Calculated properties

When Nb₂Pt intermetallic (I4/mcm) is calculated with GGA-PBEsol, the lowest optical-branch frequency at the BZ center (negative for an imaginary mode) is 89.87 cm^-1, the basal-plane ρe-ph at 300 K is 63.54 micro-ohm cm, the phonon resistivity ρph parallel to c at T = 300 K is 51.91 micro-ohm cm, the λep is 0.609 and the electron mean free path (EMFP) at 300 K is 2.425 nm. Experiment gives unstrained AgInO2 (3-layer polytype, R-3m) a highest zone-centre phonon of 614 cm⁻¹ (powder, Raman). We ran GGA-PBEsol on 3R-AgInO₂ (+1% strain applied along the [11-20] axis) (remark: without LO-TO splitting) and found that its maximum zone-center phonon frequency (no LO-TO splitting) is 600 cm^-1.